First-principles data

Compound & Space group & System & Method & Result & measured \\
\hline
β-Ag₃VO₄ & - & - & DFT-r2SCAN & cell volume per atom 15 Å3/atom & Ag3VO4 (C2/c): volume 14.55 Å³/atom (153 K, diffraction) \\
BeHPO4·H2O & P1 & - & r2SCAN+rVV10 & bulk modulus B 29 GPa & - \\
LuHf2Os6 & R-3m & (10-11) surface & DFT-r2SCAN & surface formation energy 2.8 J/m2 & - \\
double perovskite La₂MgPtO₆ & - & - & derived from HSE06, and from the study of doping limits (r2SCAN, against HSE06's band edges) & doping-limit window width 1.90 eV & - \\
Ta₂CSeS & P3m1, No. 156 & - & DFT-HSE06 & calculated energy gap 0.0 eV & - \\
Cu₂CdSiS₄ & C2/m, No. 12 & - & DFT-HSE06 & calculated minimum direct band gap 2.32 eV & Cu2CdSiS4 (orthorhombic, Pmn21): band gap 2.45 eV \\
Sr₃Ta₂O₈ & C2/c, No. 15 & - & DFT-r2SCAN & bulk modulus B 95 GPa & - \\
Sc2Zr3S9 & C2/m & - & DFT-r2SCAN & formation energy from the elements -1.9 eV/atom & - \\
PdGa5Al3O14 & Cm & (001) surface & DFT-r2SCAN & surface formation energy 1.5 J/m2 & - \\
CoAlF₆ & Fm-3m, No. 225 & - & DFT-r2SCAN & net magnetization 0.0 μ_B/atom & - \\
Rb₂Pd₂S₃ & Fmmm, No. 69 & - & r2SCAN+rVV10 & calculated energy gap 1.2 eV & - \\
Ba₂₃Sr₆NiO₃₀ & P1, No. 1 & - & PBE0 & density 5.78 g/cm³ & - \\
Ta2NiS6 & C2/m & - & r2SCAN+rVV10 & modulus of rigidity (G) 27 GPa; elastic modulus 68 GPa & - \\
ZrReSi & P-62m, No. 189 & (20-21)-oriented surface & DFT-r2SCAN & surface formation energy 2.7 J/m2 & - \\
Zr₃O₃N₂ & C2, No. 5 & - & DFT-r2SCAN & bulk modulus B 165 GPa & - \\
Sc₂Hf₃Ir₃Cu₂Sn₂Sb₃ & P3m1, No. 156 & (11-20)-oriented surface & DFT-r2SCAN & WF 4.1 eV & - \\